First-principles data

HfZrTaS6, isolated sheet by HSE06 hybrid DFT => calculated bandgap 0.00 eV
Fe5CoPd2Ni2 (space group P4/mmm, #123), ε_biax = +1% in the (001) plane by HISS => calculated bandgap 0.00 eV
Se2S (space group P1, #1), ε_biax = -1.2% in the (001) plane by r²SCAN+D3(BJ) => strain-induced change in total energy 0.676 meV per atom, mean in-plane stress (negative in compression) -0.247 GPa
MoAs2 (space group Cmc21, #36), at 6 gigapascals by r2SCAN meta-GGA => average volume per atom 16.5 A^3/atom [measured: MoAs2 (C2) at ambient pressure: volume 16.77 Å³/atom (diffraction)]
Tl3Bi3Te5Se (space group Cm, #8) by PET-OMAD-S (machine-learned potential) => GH 12.52 GPa, E_Hill 33.15 GPa, ν (Hill average) 0.324, longitudinal sound velocity vl (polycrystalline) 2.429 km s⁻¹, transverse acoustic velocity vT in polycrystalline form 1.239 km s⁻¹, Debye temperature from elastic constants 128.6 K
BeZnSe2 (space group Cm, #8), -0.8% uniaxial strain parallel to [010] by HSE06 hybrid DFT => lattice parameter along the a axis 12.67 Å, unit cell dimension b 3.784 Å, cell length c 6.696 Å, crystal density 4.870 g/cm³, average distance from each atom to its closest neighbor 2.287 Å, shortest Be–neighbor distance in the first coordination shell 2.220 Å
Zr5WZn2 (space group I4/mmm, #139) by HSE03+SOC => calculated bandgap 0.00 eV
CoAu5Ga2Bi2 (space group P3m1, #156) by r2SCAN meta-GGA => crystal density 12.53 g/cm³, average distance from each atom to its closest neighbor 2.646 Å, lattice parameter along the a axis 4.313 Å, cell length c 13.18 Å, mean Ga-site bond distance (CN = 11) 3.150 Å
Au4Si (space group I-42m) by r2SCAN meta-GGA (remark: doubtful) => cell length c 5.539 Å
TiMoCN (space group P4/mmm, #123) by optB88-vdW => electronic DOS in a window of about ±0.2 eV centered on the Fermi energy 0.551 states/eV per atom, Fermi velocity averaged over the Fermi surface 5.693 10⁵ m/s
Cs2BaSrTe2F2 (space group P4mm, #99), at 3 gigapascals by evGW0@PBEsol => calculated bandgap 2.48 eV
Pb5SnSe6 (space group P-3m1, #164), +3% uniaxial strain parallel to [0001] by r2SCAN meta-GGA => calculated bandgap 0.24 eV